DFT results

r²SCAN predicts that PtNi₃La₂P₄ [P4̄m2, no. 115] has an average Bader charge of La of 1.59 e, an average Bader charge of Ni of 0.00 e, an average Bader charge of Pt of -0.66 e and an average Bader charge of P of -0.63 e.

r²SCAN predicts that Co₅Ta [Cmmm, no. 65] has a local magnetic moment on Ta of -0.30 Bohr magnetons.

r2SCAN+rVV10 predicts that C7H12O6 [P21] has a me*[100] of 1.9 m_e, an electron effective mass along b of 34 m_e and an effective mass of electrons along the ab-plane normal of 48 m_e.

r²SCAN predicts that Mg6Pt5Zn [P2/m] has a closest Mg–Pt contact distance of 2.70 Å and a closest Mg–Zn contact distance of 2.78 Å.

r²SCAN predicts that Ga₂Fe₂V₃ [R3̄m, no. 166] has a V 3d projected DOS at the Fermi level (states/eV per V atom) of 0.60, a Fe 3d projected DOS at the Fermi level (states/eV per Fe atom) of 0.69, a Ga 4s projected DOS at the Fermi level (states/eV per Ga atom) of 0.013 and a Ga 4p projected DOS at the Fermi level (states/eV per Ga atom) of 0.17.

r²SCAN gives VO₂F [P2₁2₁2₁, no. 19] an average electron effective mass of 2.50 m_e.

r2SCAN+rVV10 gives AsP5 [Cm] a valence-band density-of-states effective mass of 0.69 m_e, a NV (300 K) of 1.4e+19 cm⁻³ and a splitting of the top two valence bands of 0.82 eV.

Experimentally, Mn2Ca3O7 (Cmcm) has a volume of 11.21 Å³/atom (diffraction). r2SCAN+U gives Mn₂Ca₃O₇ [Cmcm, no. 63] a mean atomic volume of 11.1 A^3/atom.

r²SCAN gives Sn₃IrRh₄Sr₂ [P4̄m2, no. 115] a reflectivity (450 nm) of 47 %, a reflectivity (550 nm) of 52 %, a reflectivity (633 nm) of 56 % and a reflectivity (650 nm) of 57 %.

HSE predicts that Na3MgMn2O6 [P1] has a maximum absolute local magnetic moment on Mn (atomic-sphere integration) of 3.36 Bohr magnetons.

r2SCAN+rVV10 predicts that PtOF₂ [Pca2₁, no. 29] has a me*[100] of 1.6 m_e, an electron effective mass along the c axis of 2.0 m_e and an electron effective mass along b of 3.8 m_e.

r2SCAN+rVV10 predicts that PuCuKTeS₂ [P2₁/m, no. 11] has a calculated band gap with SOC of 0.00 eV.